## metallic silver (Ag) (space group No. 166), (10-11)-oriented surface, d<sub>slab</sub> = 12.3 Å
DFT (r2SCAN) results
density of states within about 0.2 eV of the Fermi level: 0.272 states/eV per atom

## ThNiIn (space group No. 189)
DFT (r2SCAN) results
lattice constant a: 7.320 Å
lattice constant c: 4.154 Å
density: 10.48 g/cm³
mean distance to the nearest neighbour: 2.851 Å
shortest distance between two atoms: 2.732 Å
measured: a = 7.367 Å (Fe2P type, along a)

## BiPd(10-10) (space group No. 194), d<sub>slab</sub> = 11.2 Å
DFT-PBE results
calculated band gap: 0.00 eV
measured: bulk BiPd (orthorhombic, Cmc21): band gap = 0 eV (a metal, no gap)

## Ga<sub>4</sub>AlAs<sub>5</sub> (space group No. 8)
DFT-PBE results
remark: without LO-TO splitting
highest zone-center phonon frequency: 348 cm⁻¹

## 3R-moly disulfide, neutral V<sub>S</sub> center (site 1 of 2), +1.5% biaxial strain in the (0001) plane, 36-atom supercell
GLLB-SC results
remark: doubtful
calculated widest gap near the Fermi level: 0.419 eV

## hafnium(IV) silicate (HfSiO<sub>4</sub>) (space group No. 141)
LAK results
formation energy: -3.55 eV per atom
measured: formation enthalpy = -2050.6 kJ/mol (hafnon (zircon structure), 298 K, drop solution calorimetry)

## bcc elemental potassium(111), d<sub>slab</sub> = 16.8 Å
PBE+D2 results
remark: doubtful: the k-mesh, or the interpolation on it, may be too coarse
work function: 2.21 eV
measured: K (Im-3m): work function = 2.3 eV

## FePtSi<sub>4</sub>(11-20) (space group No. 166), d<sub>slab</sub> = 5.7 Å
DFT-PBEsol results
remark: doubtful
work function: 4.90 eV

## MgCdSnGeO<sub>6</sub> (space group No. 146)
DFT-PBEsol results
elastic constant C33: 262.1 GPa
elastic constant C44: 83.88 GPa
highest zone-centre vibration of the computed cell: 692.1 cm⁻¹
energy of mixing from Cd2SnGeO6 and Mg2SnGeO6 in the R3 structure: 9.077 meV/atom
Poisson's ratio (Hill average): 0.289
longitudinal speed of sound in a polycrystal: 6.772 km/s

## hcp elemental lithium, neutral H<sub>i</sub> center, pure-element reservoirs, 48-atom supercell
DFT-PBE results
formation energy: -0.53 eV

## Hf2Si2PI (space group P4mm)
MS2 results
density of states within about 0.4 eV of the Fermi level: 0.272 states/eV per atom

## Al<sub>5</sub>BN<sub>4</sub>P<sub>2</sub> (space group No. 156), S<sub>P</sub> center (3-fold site), on 1 of 8 sublattice sites
DFT (LDA) results
substitution energy: 0.75 eV

## NbZrS<sub>2</sub>Te<sub>2</sub> (space group No. 10), ultrathin sheet, layer number N = 1
r2SCAN+D3(BJ) results
mean distance to the nearest neighbour: 2.611 Å
height between the outermost atoms: 3.837 Å
lattice constant a: 3.613 Å
lattice constant b: 6.351 Å

## MnCoPdNi(110) (space group No. 25), d<sub>slab</sub> = 8.5 Å
DFT-PBEsol results
work function: 4.85 eV

## Mg<sub>2</sub>Y<sub>4</sub>Ni<sub>2</sub>CuAg (space group No. 38)
DFT-PBE results
calculated band gap: 0.00 eV

## WMoSTe<sub>3</sub> (space group No. 156), neutral V<sub>S</sub> center, 24-atom simulation cell
DFT (r2SCAN) results
calculated gap between filled and empty levels: 0.000 eV